Simulation summary

Experiment gives GeO2 (P3221) a formation enthalpy of -132.6 kcal/mol (hexagonal). At the LDA level, α-quartz GeO2 (remark: doubtful: it includes the strain energy of another functional's geometry) shows a formation energy of -1.85 eV per atom.
According to r²SCAN+rVV10, a 2D slab of Nb1 Te4 W1 [Cm] (layer count 1) (remark: doubtful: it includes the strain energy of another functional's geometry) has a formation energy of -0.19 eV per atom.
At the PBE level, rocksalt SnP [Fm-3m] shows a formation energy of -0.02 eV per atom.
At the PBEsol level, Si6Sn3Ge2C [P3] shows a formation energy of 0.19 eV per atom.
At the PBE level, Ga4AlAs4Sb [Imm2] shows a formation energy of -0.32 eV per atom.
At the r2SCAN level, Ga1 In1 Sb2 [Cm] shows a formation energy of -0.22 eV per atom.
According to AM05, SnCSi22 [Amm2] has a formation energy of 0.08 eV per atom.
At the SevenNet-l3i5 (machine-learned potential) level, Au1 Hf2 [I4/mmm] shows a formation energy of -0.45 eV per atom.
According to PBEsol, Ge1 Si2 Sn1 [P3m1] has a formation energy of 0.11 eV per atom.
In experiments on Zr2Ni (I4/mcm), the formation enthalpy is -93.5 kJ/mol (by direct synthesis calorimetry). At the PET-OMat-S (machine-learned potential) level, CuAl2-type Zr2Ni shows a formation energy of -0.33 eV per atom.
According to PET-OMAD-S (machine-learned potential), Al1 As2 Ga2 Sb1 [Cm] has a formation energy of -0.26 eV per atom.
At the PBE level, Al1 Be2 Ga3 O8 [Pm] shows a formation energy of -2.26 eV per atom.